Simulation summary

[r2SCAN] scheelite-type lead molybdate: highest vibrational frequency at Γ including longitudinal-transverse optical splitting = 893 cm⁻¹
[revPBE] NdTe2 (space group P4/nmm): V/N = 32 Å^3/atom [observed: volume 29.30 Å³/atom (diffraction)]